First-principles data

We ran r2SCAN+rVV10 on potassium tetraselenoantimonate (K3SbSe4) [I-43m] and found that its mean atomic volume is 31.1 Å³ per atom. When K3SbSe4 (R3c) is measured, the volume is 31.74 Å³/atom (diffraction).
We ran PBE on B2 TmMg [Pm-3m] and found that its formation energy from the elements is -0.06 eV/atom.
We ran r2SCAN on LuIrSe3 [Pnma] and found that its incompressibility is 90 GPa.
When Cs3NiO2(O2)2 [C2/c] is calculated with r2SCAN+U, the ρ_calc is 4.04 g/cc.
When RbLi2YF6 [P21] is calculated with r2SCAN, the ρ_calc is 3.96 g/cc and the atomisation energy per atom is 4.93 eV/atom.
We ran rev-vdW-DF2 on cesium magnesium triiodide (CsMgI3) [Pm-3m] and found that its mean atomic volume is 39.6 Å³ per atom.
We ran HSE06 on Lu2PtHgSn2 [R3m] and found that its net spin moment is 0.00 Bohr magnetons per atom.
When LuRuCdH6 [F-43m] is calculated with linear response in PBEsol, the electron-phonon coupling constant is 2.66.
We ran r2SCAN+rVV10 on Ba2FeAs2 [Ibam] (remark: the magnetic order is undecided) and found that its highest magnetic moment on any atom is 3.21 μB, its Js is 0.00 T, its magnitude of the spin polarisation P at the Fermi energy is 0.0 % and its energy advantage of parallel spin alignment over the best alternative arrangement is -3 meV per magnetic atom.
We ran PBE on UBeSi [P63/mmc] and found that its calculated band-gap energy is 0.00 eV.
When rubidium hexafluorotantalate(V) (RbTaF6) [P42/mcm] is calculated with DD-r2SCANH with spin-orbit coupling, the calculated band-gap energy is 12.71 eV.
When LiAgPbO3 [C2/m] is calculated with r2SCAN, the net spin moment is 0.00 Bohr magnetons per atom.
We ran PBE on CsCdAs [P4/nmm] and found that its calculated band-gap energy is 0.24 eV.
We ran r2SCAN on LiMn6Ga2Ge4 [Amm2] and found that its formation energy from the elements is -0.16 eV/atom.
When LiCoGe [P63/mmc] (no spin) is calculated with r2SCAN, the formation energy from the elements is -0.10 eV/atom.
We ran r2SCAN+U+rVV10 on CsMnF4 [Pbam] and found that its formation energy from the elements is -2.98 eV/atom.
When K5Na7O6 [P1] is calculated with HSE06, the calculated band-gap energy is 3.09 eV.
We ran r2SCAN+U on TlMoF4 [I41md] and found that its highest magnetic moment on any atom is 1.61 μB, its Js is 0.00 T and its energy advantage of parallel spin alignment over the best alternative arrangement is -21 meV per magnetic atom.
We ran HSEsol on RbLuHfO4 [P2/m] and found that its calculated band-gap energy is 5.21 eV.
We ran PBE on antiperovskite Ca3PbO and found that its formation energy from the elements is -1.55 eV/atom.
We ran an optimally tuned hybrid (PBE-based) on K2P3 [Fmmm] and found that its calculated band gap indirectness (E_dir − Eg) from the optimally tuned hybrid is 0.00 eV, its tuned short-range Fock exchange fraction α is 35.0 % and its second central moment of the Wannier function used in the tuning procedure is 8.15 Å².
We ran r2SCAN+U on ZrSnF6 [R-3] and found that its mean atomic volume is 20.7 Å³ per atom. In the lab, ZrSnF6 (P2/c) shows a volume of 13.83 Å³/atom (295 K, diffraction).
When Co2FeInSe4 [I212121] is calculated with r2SCAN, the net spin moment is 0.00 Bohr magnetons per atom.
We ran r2SCAN+rVV10 on Cu2BeI4 [I-4] and found that its net spin moment is 0.00 Bohr magnetons per atom.
We ran r2SCAN on MgMn2Rh3O8 [R-3m] and found that its highest magnetic moment on any atom is 3.79 μB, its Js is 0.00 T, its magnitude of the spin polarisation P at the Fermi energy is 0.0 % and its energy advantage of parallel spin alignment over the best alternative arrangement is -11 meV per magnetic atom.
When rubidium(I) oxide (Rb2O) [P4/nmm] is calculated with HSE06, the calculated band-gap energy is 2.78 eV.
When MgAlAsSe [P3m1] is calculated with HSE06, the calculated direct gap Eg^dir is 2.71 eV, the ρ_calc is 3.83 g/cc and the ΔE vs. competing phases is 120 meV atom⁻¹.
We ran PBE on Ta6AuSn [Pm-3] and found that its G is 35 GPa and its tensile modulus is 98 GPa.
When NaAlGe2As4 [I-4] is calculated with r2SCAN, the net spin moment is 0.00 Bohr magnetons per atom.
We ran r2SCAN on Li2SrOs2O7 [I4/mmm] and found that its ρ_calc is 7.38 g/cc, its ΔE vs. competing phases is 24 meV atom⁻¹ and its atomisation energy per atom is 5.23 eV/atom.
When 2H-LiNbS2 [P63/mmc] is calculated with r2SCAN, the ρ_calc is 4.29 g/cc and the ΔE vs. competing phases is -62 meV atom⁻¹.
We ran r2SCAN+rVV10 on PaOBrF2 [C2/m] and found that its mean atomic volume is 21.2 Å³ per atom.